monoclinic Mg$_{2}$Cd$_{3}$ZnO$_{6}$ (magnesium cadmium zinc oxide) (No. 5) / GGA-PBEsol / volume: 16.9 Å³/atom
trigonal Sr$_{3}$Ag$_{2}$Zn$_{2}$P$_{4}$ (strontium silver zinc phosphide) (No. 164) / AM05 / volume: 21.7 Å³/atom
GaBiS (C2/m) / HSE06+D3(BJ) / volume: 25.2 Å³/atom
orthorhombic AlPO$_{4}$ (No. 65) / GGA-PBEsol / volume: 8.1 Å³/atom; vs expt.: AlPO4 (P3121): volume = 12.89 Å³/atom (diffraction)
trigonal H$_{2}$Hg$_{2}$O$_{3}$ (No. 164) / HSE06+D3(BJ) / volume: 11.6 Å³/atom
Ga2Se2Te (I41md), +1% uniaxial strain along [001] / r²SCAN+SOC / volume: 29.4 Å³/atom; vs expt.: unstrained Ga2Se2Te (I41md): volume = 28.26 Å³/atom (diffraction)
tetragonal NaCuC$_{2}$ (sodium copper carbide) (No. 123) / r²SCAN / volume: 17.0 Å³/atom
rhombohedral Cd$_{2}$Mg$_{5}$Se$_{7}$ (cadmium magnesium selenide) (No. 160) / GGA-PBEsol / volume: 26.7 Å³/atom
inverse perovskite Ti$_{3}$InN / GGA-PBEsol / volume: 14.3 Å³/atom
rhombohedral V$_{2}$CGa (No. 166) / SG4 / volume: 11.7 Å³/atom
rock salt BaO, +0.8% uniaxial strain along [001] / rev-vdW-DF2 / volume: 22.1 Å³/atom
orthorhombic VSi$_{2}$ (vanadium silicide) (No. 70), -0.5% biaxial strain in the (100) plane / SevenNet-l3i5 (machine-learned potential) / volume: 12.7 Å³/atom; vs expt.: unstrained VSi2 (P6422): volume = 12.82 Å³/atom (diffraction)
Co3PtGeSi3 (R3) / r²SCAN / volume: 11.8 Å³/atom
SrKTlO2 (C2/m) / HSE06+D3(BJ) / volume: 19.8 Å³/atom
tetragonal GdSnN (gadolinium tin nitride) (No. 129) / HSE / volume: 23.0 Å³/atom
rhombohedral LaAuSeTe (No. 166) / HSE / volume: 31.1 Å³/atom
CaSn2S3 (P-3m1) / TM / volume: 24.0 Å³/atom
trigonal GaAlAsSb (No. 156), -2.4% biaxial strain in the (0001) plane / mBEEF / volume: 24.8 Å³/atom
monoclinic Y$_{6}$AsPS$_{4}$ (No. 12) / HSE / volume: 21.8 Å³/atom
cubic NbOsSb (niobium osmium antimonide) (No. 216) / GGA-PBEsol / volume: 19.5 Å³/atom
tetragonal RbFeSe$_{2}$ (rubidium iron selenide) (No. 119) / r²SCAN (remark: not the ground state; doubtful: it relaxed to a cell whose proportions differ from the given one's by over 8%) / volume: 28.1 Å³/atom
rhombohedral ZnIn$_{2}$Te$_{4}$ (zinc indium telluride) (No. 160) / rVV10 / volume: 34.4 Å³/atom
monoclinic ZrMo$_{2}$O$_{8}$ (zirconium molybdenum oxide) (No. 15), -2.4% uniaxial strain along [010] / PET-OMat-S (machine-learned potential) / volume: 13.4 Å³/atom; vs expt.: unstrained ZrMo2O8 (C2/c): volume = 13.00 Å³/atom (diffraction)
rhombohedral InGa$_{4}$P$_{2}$As$_{3}$ (No. 160), +2.4% biaxial strain in the (0001) plane / r²SCAN+rVV10+SOC / volume: 23.4 Å³/atom
Li6PN (P-3m1), 2 + 2 superlattice / PET-OMat-S+D3(BJ) (machine-learned potential) / volume: 10.8 Å³/atom
monoclinic HfZrGe$_{2}$O$_{8}$ (No. 8) / SevenNet-0+D3(BJ) (machine-learned potential) / volume: 12.5 Å³/atom
tetragonal TaNi$_{6}$Sn intermetallic (No. 123), -1% biaxial strain in the (110) plane / GGA-PBEsol / volume: 12.0 Å³/atom
orthorhombic BaAl$_{2}$O$_{4}$ (barium aluminum oxide) (No. 40) / AM05 / volume: 15.0 Å³/atom; vs expt.: BaAl2O4 (P6322): volume = 14.82 Å³/atom (diffraction)
cubic HfTiMoPd intermetallic (No. 216) / r²SCAN+rVV10 / volume: 16.5 Å³/atom
tetragonal AlGaSe$_{5}$ (aluminum gallium selenide) (No. 82) / DFT-LDA / volume: 23.3 Å³/atom
orthorhombic TiW$_{6}$Ga intermetallic (No. 38) / optB88-vdW / volume: 15.9 Å³/atom
orthorhombic HfAl$_{5}$ intermetallic (No. 65) / TPSS / volume: 16.7 Å³/atom